{"formula": "monoclinic NiAuSn4 intermetallic", "sg": "P21/c", "xc": "GGA-PBEsol", "volume [Å³/atom]": 22.5}
{"formula": "Y2PdGa", "sg": "P4/mmm", "xc": "r2SCAN+SOC", "volume [Å³/atom]": 22.1}
{"formula": "triclinic Fe4Pt3Co intermetallic", "sg": "P-1", "xc": "PET-OMat-S (machine-learned potential)", "volume [Å³/atom]": 13.3}
{"formula": "orthorhombic LaScO3", "sg": "Pnma", "xc": "MACE-MPA-0 (machine-learned potential)", "volume [Å³/atom]": 13.5, "measured": "volume 13.31 Å³/atom (diffraction)"}
{"formula": "tetragonal zirconium nickel gallium antimonide (Zr2Ni2GaSb)", "sg": "I-42d", "xc": "SevenNet-l3i5 (machine-learned potential)", "volume [Å³/atom]": 18.7}
{"formula": "Mg5SSe4", "sg": "I-4", "xc": "r²SCAN", "volume [Å³/atom]": 25.5}
{"formula": "tetragonal TiRu2NiAl2 intermetallic", "sg": "P4mm", "xc": "PET-OMat-S (machine-learned potential)", "volume [Å³/atom]": 13.6}
{"formula": "monoclinic ordered HfS1.5Te0.5", "sg": "Pm", "xc": "rev-vdW-DF2", "volume [Å³/atom]": 24.7}
{"formula": "YLuInSc3Pd6", "sg": "Imm2", "xc": "PET-MAD-S 1.6 (machine-learned potential)", "volume [Å³/atom]": 18.8}
{"formula": "rhombohedral potassium rhodium telluride (KRhTe2)", "sg": "R3m", "xc": "GGA-PBEsol", "volume [Å³/atom]": 27.5}
{"formula": "tetragonal cerium scandium silicide (CeScSi)", "sg": "I4/mmm", "xc": "MACE-MPA-0 (machine-learned potential)", "volume [Å³/atom]": 23.5, "measured": "volume 24.26 Å³/atom (diffraction)"}
{"formula": "orthorhombic ordered Sn0.6Si0.2Ge0.2", "sg": "Imma", "xc": "r²SCAN", "volume [Å³/atom]": 29.3}
{"formula": "monoclinic Ga8P4AsNSb2", "sg": "Cm", "xc": "GGA-PBEsol", "volume [Å³/atom]": 21.0}
{"formula": "tetragonal MnGe4Se5", "sg": "I4", "xc": "SevenNet-l3i5 (machine-learned potential)", "volume [Å³/atom]": 22.8}
{"formula": "tetragonal Ga4AsP2Bi", "sg": "P-42m", "xc": "GGA-PBEsol", "volume [Å³/atom]": 23.3}
{"formula": "monoclinic Si2GeO6", "sg": "C2", "xc": "GGA-PBEsol", "volume [Å³/atom]": 13.1}
{"formula": "tetragonal Ba2Sr2CuAgSb2", "sg": "P-4m2", "xc": "vdW-DF2", "volume [Å³/atom]": 36.2}
{"formula": "Ca8Mg5Zn", "sg": "Cmmm", "xc": "r²SCAN", "volume [Å³/atom]": 32.3}
{"formula": "rhombohedral nickel tin antimonide (NiSnSb)", "sg": "R-3m", "xc": "GGA-PBEsol", "volume [Å³/atom]": 20.5}
{"formula": "Ra2ZnBi2", "sg": "Ibam", "xc": "PET-MAD-S 1.6 (machine-learned potential)", "volume [Å³/atom]": 40.4}
{"formula": "Ba4SO3", "sg": "Cmce", "xc": "GGA-PBEsol", "volume [Å³/atom]": 23.0}
{"formula": "cubic zinc oxide (ZnO2)", "sg": "Fm-3m", "xc": "GGA-PBEsol", "volume [Å³/atom]": 9.6}
{"formula": "L21 TbPd2Sn", "xc": "PET-OMat-S (machine-learned potential)", "volume [Å³/atom]": 19.7, "measured": "volume 19.10 Å³/atom (diffraction)"}
{"formula": "triclinic molybdenum tungsten osmium telluride (Mo3WOs2Te8)", "sg": "P1", "xc": "GGA-PBEsol", "volume [Å³/atom]": 24.7}
{"formula": "tetragonal Ag3AuIn8 intermetallic", "sg": "P422", "xc": "GGA-PBEsol", "volume [Å³/atom]": 21.7}
{"formula": "monoclinic hafnium selenide (Hf5Se8)", "sg": "C2/m", "xc": "r²SCAN", "volume [Å³/atom]": 23.4}
{"formula": "Nb2VRu6Zn3", "sg": "Immm", "xc": "GGA-PBEsol", "volume [Å³/atom]": 13.9}
{"formula": "triclinic ordered Mo0.5W0.5O3", "sg": "P1", "xc": "CHGNet 0.3.0 (machine-learned potential)", "remark": "doubtful", "volume [Å³/atom]": 14.5}
{"formula": "hexagonal cesium gold oxide (Cs3AuO)", "sg": "P63/mmc", "xc": "vdW-DF-cx", "volume [Å³/atom]": 34.6, "measured": "volume 37.49 Å³/atom (diffraction)"}
{"formula": "monoclinic Mg4SnSe2STe2", "sg": "Pm", "xc": "r²SCAN", "volume [Å³/atom]": 23.5}
{"formula": "Co3AgCu2", "sg": "Pm", "xc": "GGA-PBEsol", "volume [Å³/atom]": 11.9}
{"formula": "tetragonal ZrTiSn intermetallic", "sg": "P4/nmm", "xc": "r²SCAN", "volume [Å³/atom]": 21.0}